First-principles data

At the r²SCAN level, Cs at the K position ($\mathrm{Cs_{K}}$) in AuKS$_{3}$ (space group C2/c) (sublattice concentration 1/6) shows a substitutional energy of -0.16 eV. At the PET-MAD-S 1.6 (machine-learned potential) level, a neutral missing B atom ($\mathrm{v_{B}}$) in PdYBC (space group P4/nmm) (supercell size: 32 atoms, reference: pure elements) shows a defect formation enthalpy ΔH$_{f}$ of 2.67 eV. According to SCAN+rVV10, a neutral missing Hf atom ($\mathrm{v_{Hf}}$) in MnCr$_{3}$Hf$_{2}$ (space group R$\bar{3}$m) (supercell size: 24 atoms, reference: pure elements) (remark: doubtful: it includes the strain energy of another functional's geometry) has a defect formation enthalpy ΔH$_{f}$ of 5.39 eV. According to rev-vdW-DF2, Zr$_{2}$MoN$_{3}$ (space group P2$_{1}$/m) (remark: doubtful: it includes the strain energy of another functional's geometry) has a heat of formation of -1.43 eV per atom. At the B1WC level, neutral Al on the Ga site ($\mathrm{Al_{Ga}}$) (site 1 of 3) in ordered In$_{0.2}$Ga$_{0.6}$Al$_{0.2}$Sb (space group P1) (30 atoms per supercell) shows a theoretical widest band gap in the vicinity of the Fermi level of 1.043 eV and a theoretical occupied-unoccupied gap of 1.043 eV. According to r²SCAN, Se at the As position ($\mathrm{Se_{As}}$) in Sr$_{2}$SbSnAs (space group P$\bar{1}$) (sublattice concentration 1/6) has a unit cell dimension a of 4.610 Å, a lattice constant b of 6.967 Å, a c-axis lattice parameter of 11.24 Å, a mean distance between the dopant and its 6 nearest neighbours of 3.201 Å and a relative change in volume per atom of -0.336 %. According to WC, CoZrGe (010) (space group Pnma) (9.7 Å slab) (remark: doubtful: it includes the strain energy of another functional's geometry) has a surface energy γ of 2.45 J m⁻². At the r²SCAN level, Au at the Pd position ($\mathrm{Au_{Pd}}$) (next to 5 Al and 7 Pd) in Al$_{3}$Pd$_{5}$ (space group Pbam) (sublattice concentration 1/20) shows a mean density of states in a window of roughly ±0.4 eV centred on E$_{F}$ of 0.331 states/eV per atom. At the r²SCAN+SOC level, Pt$_{2}$ZrSi$_{2}$ (100) (space group P4/nmm) (7.8 Å slab) shows a work function φ of 4.51 eV. According to r²SCAN, the (11-20) surface of Ni2In2Bi (space group P3m1) (4.4 Å film) has a surface energy γ of 0.68 J m⁻². At the GGA-PBEsol level, Fe$_{2}$YLaCGe$_{2}$ (space group Cm) shows a θ$_{D}$ from elastic constants of 388.4 K. At the HSE level, the (100) surface of CaCo2Si2N (space group I4/mmm) (3.7 Å film) shows a net magnetic moment μ of 0.42 μB/atom. According to HSE, a neutral F interstitial in CrSb3S8 (space group R-3m) (24-atom cell, from the pure elements) (remark: doubtful: it includes the strain energy of another functional's geometry) has a defect formation enthalpy ΔH$_{f}$ of -0.37 eV. At the DFT-LDA level, Zn$_{2}$AgMg (100) (space group I$\bar{4}$m2) (6.1 Å slab) (remark: doubtful: it includes the strain energy of another functional's geometry) shows a surface energy γ of 1.08 J m⁻². According to DFT-LDA, a neutral missing Ni atom ($\mathrm{v_{Ni}}$) in Al$_{2}$Ni$_{3}$Ca (space group P6/mmm) (supercell size: 36 atoms, reference: pure elements) (remark: doubtful: it includes the strain energy of another functional's geometry) has a defect formation enthalpy ΔH$_{f}$ of 1.63 eV. According to GGA-PBEsol, CoRhSr$_{2}$Si$_{2}$ (space group P$\bar{4}$m2) has a mean density of states in a window of roughly ±0.4 eV centred on E$_{F}$ of 0.544 states/eV per atom, a G$_{H}$ of 30.41 GPa, a VRH Young's modulus of 72.30 GPa, a c$_{11}$ of 124.0 GPa, a c$_{12}$ of 38.34 GPa and a c$_{13}$ of 20.48 GPa. At the r²SCAN-L level, AlTaCu$_{10}$Ag$_{2}$Rh$_{2}$ (space group Fmm2) (remark: doubtful: it includes the strain energy of another functional's geometry) shows an E$_{mix}$ (ref. RhAgCu$_{5}$Al and RhAgCu$_{5}$Ta, both Pmm2) of 15.51 meV/atom. At the r²SCAN+D3(BJ)-ATM level, the (010) surface of Ag2SiTe3 (space group Cc) (6.6 Å film) shows a theoretical band gap E$_{g}$ of 0.28 eV. According to revPBE0, BaGe$_{7}$P$_{12}$ (space group R$\bar{3}$) has a theoretical band gap E$_{g}$ of 2.34 eV. Experimentally, it has a band gap of 1.6 eV (powder, diffuse reflectance). At the revPBE0 level, Ir at the Pb position ($\mathrm{Ir_{Pb}}$) in rock salt lead sulphide (sublattice concentration 1/16) (remark: doubtful) shows a theoretical widest band gap in the vicinity of the Fermi level of 0.248 eV, a theoretical occupied-unoccupied gap of 0.000 eV, a M$_{tot}$ per cell of 0.492 μB and a maximum local spin moment of 0.157 μB. Measurements on undoped PbS (Fm-3m) find a band gap of 0.4 eV (bulk). According to HSE, Hf at the Nb position ($\mathrm{Hf_{Nb}}$) in AuRhNb$_{6}$ (space group Pm$\bar{3}$) (sublattice concentration 1/24) has a substitutional energy of -0.27 eV. At the HSE level, S at the Se position ($\mathrm{S_{Se}}$) (next to 3 Cu and 1 Ge) in copper germanium selenide (space group Cmc2$_{1}$) (sublattice concentration 1/18) shows a theoretical widest band gap in the vicinity of the Fermi level of 0.811 eV and a theoretical occupied-unoccupied gap of 0.811 eV. As measured, undoped Cu2GeSe3 (Imm2) has a band gap of 0.78 eV (direct). According to r²SCAN, Zn$_{3}$Ir$_{3}$Mg$_{2}$ (010) (space group Amm2) (11.8 Å slab) has an average nearest-neighbour interatomic distance of 2.564 Å, a slab thickness between the outermost nuclei of 9.804 Å and a shortest nearest-neighbor distance of 2.503 Å. According to GGA-PBEsol, the (100) surface of CaCo2Si2 (space group I4/mmm) (9.6 Å film) has an average nearest-neighbour interatomic distance of 2.371 Å, a slab thickness between the outermost nuclei of 7.905 Å and a shortest nearest-neighbor distance of 2.184 Å. According to N12-SX, Cu$_{2}$MgSiS$_{2}$Se$_{2}$ (110) (space group Fmm2) (5.5 Å slab) has a theoretical band gap E$_{g}$ of 2.72 eV. At the r²SCAN level, Au at the Rh position ($\mathrm{Au_{Rh}}$) in Ni$_{7}$RhYMg$_{3}$ (space group R3m) (sublattice concentration 1/4) shows a substitutional energy of 0.00 eV. At the GGA-PBEsol level, the (11-20) surface of HfNbCSn (space group P63mc) (8.1 Å film) shows a surface energy γ of 2.15 J m⁻². At the r²SCAN+D3(BJ) level, Se at the S position ($\mathrm{Se_{S}}$) (site 4 of 10) in NbZr$_{2}$Hf$_{2}$S$_{10}$ (space group P3m1) (sublattice concentration 1/30) shows a mean density of states in a window of roughly ±0.4 eV centred on E$_{F}$ of 0.201 states/eV per atom. At the GGA-PBEsol level, PdCo$_{2}$Ni (space group P3m1) shows a unit cell dimension a of 2.563 Å, a c-axis lattice parameter of 8.185 Å, a density ρ of 10.09 g/cm3, an average nearest-neighbour interatomic distance of 2.448 Å and an average nearest-neighbor distance around Pd (CN = 12) of 2.601 Å. At the rMS-RPBEl level, HfInAgS$_{3}$ (010) (space group Cmcm) (7.5 Å slab) (remark: doubtful: it includes the strain energy of another functional's geometry) shows a surface energy γ of 0.21 J m⁻². According to MACE-MPA-0 (machine-learned potential), BaSr3Ir2O9 (space group P-3m1) has a G$_{H}$ of 42.04 GPa, a VRH Young's modulus of 107.3 GPa, a c$_{11}$ of 127.0 GPa, a c$_{12}$ of 51.70 GPa, a c$_{13}$ of 56.24 GPa and a c$_{33}$ of 136.5 GPa. According to DD-r²SCANH, barium aluminum sulfide (space group Cccm) has a theoretical band gap E$_{g}$ of 5.53 eV. Experiment gives BaAl2S4 (cubic, Pa-3) a band gap of 4.1 eV.